Calculated properties

NaLaMn₂F₈ in I422, no. 97
functional: PBE+U
cell parameter a: 5.536 angstrom
c: 11.09 angstrom

γ-Li3AsO4 in Pnma, +1.5% biaxial strain in the (001) plane
functional: DFT-PBE
cell parameter a: 11.05 angstrom
lattice parameter b: 6.438 angstrom
c: 5.089 angstrom
theoretical density: 2.929 g/cm³
⟨dNN⟩: 1.820 angstrom
minimum distance from As to its nearest neighbors: 1.723 angstrom
observed: Li3AsO4 (Pnma): a = 10.76 Å (X-ray powder diffraction, on the paper's own axes); unstrained Li3AsO4 (orthorhombic, Pnma): density = 3.07 g/cm³

eta-Hf₃N₂, +2% uniaxial strain parallel to [0001]
functional: DFT-PBE
cell parameter a: 3.203 angstrom
c: 23.80 angstrom
theoretical density: 13.27 g/cm³
⟨dNN⟩: 2.279 angstrom
minimum distance from N to its nearest neighbors: 2.264 angstrom
largest N–ligand distance in the first coordination shell: 2.301 angstrom
observed: unstrained Hf3N2 (ε, R-3m): a = 3.206, c = 23.26 Å (X-ray powder diffraction)

LiI in P63mc, -1.5% biaxial strain in the (0001) plane
functional: DFT-PBEsol
cell parameter a: 4.428 angstrom
c: 7.375 angstrom
theoretical density: 3.550 g/cm³
⟨dNN⟩: 2.726 angstrom
minimum distance from I to its nearest neighbors: 2.726 angstrom
largest I–ligand distance in the first coordination shell: 2.740 angstrom
observed: LiI (P63mc): a = 4.514, c = 7.311 Å (film, X-ray diffraction); unstrained LiI (Fm-3m): density = 4.061 g/cm³ (single crystal, 298 K)

SrAl₂ZrO₆ in R32, no. 155, at p = 12 GPa
functional: DFT-PBE
cell parameter a: 5.207 angstrom
c: 12.57 angstrom
theoretical density: 5.550 g/cm³
⟨dNN⟩: 1.936 angstrom
minimum distance from Zr to its nearest neighbors: 2.064 angstrom
largest Zr–ligand distance in the first coordination shell: 2.064 angstrom

ZrTiO₄ in Pmn2₁, no. 31
functional: DFT-PBEsol
cell parameter a: 3.892 angstrom
lattice parameter b: 6.234 angstrom
c: 9.265 angstrom
theoretical density: 3.001 g/cm³
⟨dNN⟩: 1.885 angstrom
minimum distance from Ti to its nearest neighbors: 1.796 angstrom
observed: ZrTiO4 (orthorhombic, Pbcn): density = 5.06 g/cm³

YNi₂B₂C in I4/mmm, no. 139, at p = 6 GPa
functional: DFT-PBE
cell parameter a: 3.510 angstrom
c: 10.29 angstrom
theoretical density: 6.286 g/cm³
⟨dNN⟩: 1.845 angstrom
minimum distance from B to its nearest neighbors: 1.486 angstrom
largest B–ligand distance in the first coordination shell: 1.486 angstrom
observed: YNi2B2C (I4/mmm) at ambient pressure: a = 3.526 Å (298 K)

YGaSc₂In₂N₆ in C2, no. 5, at p = 2 GPa
functional: DFT-PBE
cell parameter a: 5.591 angstrom
lattice parameter b: 9.916 angstrom
c: 5.579 angstrom
theoretical density: 6.337 g/cm³
⟨dNN⟩: 2.193 angstrom
mean In-site bond distance (CN = 6): 2.337 angstrom